Simulation summary

Calculations on AsS3Sb (space group Pnma, #62) with a photodiode's simulation (drift-diffusion, with HSE06's gap and AMSET on r²SCAN's bands) yield a photodiode f_3dB of 2.01 GHz, an efficiency-bandwidth product of 2.01 GHz, a saturation photocurrent per unit area of 417.5 A/cm² and a quantum efficiency η at λ = 670 nm of 100 %.
Calculations on the (112) BeCu2SnTe4 surface (space group I-42m, #121) with r2SCAN meta-GGA yield an E_surf of 0.36 J/m2.
With HSE06 hybrid DFT, we obtain for CuS3TlZr (space group Cmcm, #63) a phonon thermal conductivity in the direction of highest conductivity at 300 K from HSE06 Boltzmann transport calculations of 2.02 W/m-K.
With r2SCAN meta-GGA, we obtain for the (001) Ga5Rh6Y3 surface (space group Pmmn, #59) an E_surf of 1.45 J/m2.
Calculations on β-GaS (space group P63/mmc) with Boltzmann equation in r²SCAN+rVV10 yield a relative coherence contribution to the lattice thermal conductivity at 300 K (BTE, r2SCAN) of 0.16 %, a lattice thermal conductivity anisotropy ratio κ_max/κ_min at 300 K (BTE, r2SCAN) of 13.47, a lowest directional κL at 300 K (r2SCAN, phonon BTE) of 3.04 W/m-K, an average phonon broadening relative to mode frequency at 300 K from the BTE with the r2SCAN functional of 0.47 % and a r2SCAN BTE lattice thermal conductivity at 300 K, averaged over x, y and z of 28.27 W/m-K. Experiment gives GaS (P63/mmc) a thermal conductivity of 10 W/(m K) (single crystal, in the basal plane, 295 K, steady-state heat flow).
With r2SCAN meta-GGA, we obtain for BPt3Th (space group P4mm, #99) an incompressibility of 202 GPa.
With HSE06 hybrid DFT, we obtain for CaGa2P2 (space group P63/mmc) an average volume per atom of 21.1 A^3/atom.
With HSE06 hybrid DFT, we obtain for Ba3NiO4 (space group R3c, #161) a calculated band gap of 3.58 eV.
With r²SCAN+rVV10, we obtain for CN4Ti5 (space group R-3m, #166) a ΔHf of -1.84 eV atom⁻¹.
With r²SCAN+rVV10, we obtain for PSe2 (space group P2_1, #4) a modulus of elasticity in shear of 9 GPa and an elastic modulus of 23 GPa.
With G₀W₀@PBEsol, we obtain for orthorhombic iridium monosilicide (start: PBEsol) a G0W0/PBEsol hot-electron lifetime at 2 eV of 8.9 fs, a hot-electron inelastic scattering length at 2 eV by G0W0 starting from PBEsol of 4.6 nm, a PBEsol+G0W0 quasiparticle lifetime of holes 2 eV below the Fermi level of 4.3 fs, a hole inelastic mean free path at 2 eV (G0W0 on top of PBEsol) of 1.3 nm and a hot-electron inelastic scattering length at 5 eV by G0W0 starting from PBEsol of 2.2 nm.
Calculations on Cu2Pr2Sn3 (space group Cmcm, #63) with r²SCAN with the coupling to phonons yield a r2SCAN Sommerfeld coefficient of 4.83 mJ/(mol K²).
Calculations on H3Nb4S6Se2 (space group P6_3/mmc, #194) with r²SCAN+rVV10 yield an energy cost of exfoliation per unit area (ΔE_exf) of 21.9 meV Å⁻².
With r2SCAN meta-GGA, we obtain for the (110) η-Fe3NW3 surface an E_surf of 2.79 J/m2.
Calculations on D1a Ni4W with Eliashberg theory (on r²SCAN's linear response, with PBEsol's spin-orbit correction) yield a r2SCAN electronic specific heat coefficient γ, including any spin-orbit correction of 13.50 mJ/(mol K²), an anisotropic Eliashberg Tc (r2SCAN, with any spin-orbit correction) of 0.0 K, an electron-phonon coupling constant of 0.24, an isotropic Migdal–Eliashberg critical temperature of 0.0 K, an electron–phonon coupling constant times mean square phonon energy (r2SCAN, including any spin–orbit correction) of 139 meV² and an α²F-weighted log-average phonon energy from r2SCAN, including any correction for SOC of 21.7 meV.
Calculations on In3Te4 (space group R-3m) with optB86b-vdW yield a mass per unit volume of 6.56 g/cm^3, an energy relative to competing phases of -7 meV/atom and a DOS at the Fermi level of 0.22 per eV per atom.